WHfO$_4$ (P2$_1$, monoclinic); DFT-PBE; cell volume per atom: 11.1 Å^3/atom
Sb$_2$SeTe$_2$ (R3m, rhombohedral), 2D form, thickness of 2 layers; HSE06@PBE; computed energy band gap: 0.60 eV [measured: bulk Sb2SeTe2 (R-3m): band gap = 0.34 eV (296 K, optical transmission)]
Cu$_3$AgCo (Imm2, orthorhombic), (010) surface, 5.5 Å thick layer; DFT-PBE; surface energy σ: 1.43 J m-2
NbTaN (P3m1, trigonal), (11-20) surface, 7.7 Å thick layer; PW91 (remark: doubtful: it includes the strain energy of another functional's geometry); surface energy σ: 2.77 J m-2
AlMgB$_4$ (Immm, orthorhombic), neutral B-site vacancy (V$_\text{B}$), 24-atom simulation cell, with respect to the elemental phases; revTPSS (remark: doubtful: it includes the strain energy of another functional's geometry); ΔE$_f$: 2.50 eV
Sn$_2$Si$_3$Ge$_3$C$_2$ (P3m1, trigonal); DFT-r2SCAN; density of states within about 0.4 eV of the Fermi energy: 0.161 states/eV per atom
AlGa$_7$As$_8$ (Pm, monoclinic), neutral As antisite on the Ga site (As$_\text{Ga}$) (site 5 of 5), 32-atom simulation cell, with respect to the elemental phases; SevenNet-l3i5+D3(BJ) (machine-learned potential); ΔE$_f$: 1.04 eV
Ga$_6$Te$_3$Se$_2$S, 2D form; DFT (LDA) (remark: doubtful); CBM depth below vacuum: 3.94 eV
rhombohedral Bi2FeAlO6 (R3), Ge-on-Al substitution, 1-in-4 replacement; DFT (LDA); M$_{tot}$ per cell: 19 μB; largest single-site spin moment (m$_{max}$): 3.838 μB
LuY$_3$O$_6$ (Cm, monoclinic); DFT-PBEsol; heat of formation: -3.59 eV per atom
W$_2$GeSiO$_8$ (Pmmm, orthorhombic); DFT-PBE; unit cell dimension a: 2.783 angstrom; b-axis lattice constant: 6.641 angstrom; cell parameter along the c axis: 6.744 angstrom
CrSnO$_4$ (Cmmm, orthorhombic); DFT (LDA); computed energy band gap: 0.00 eV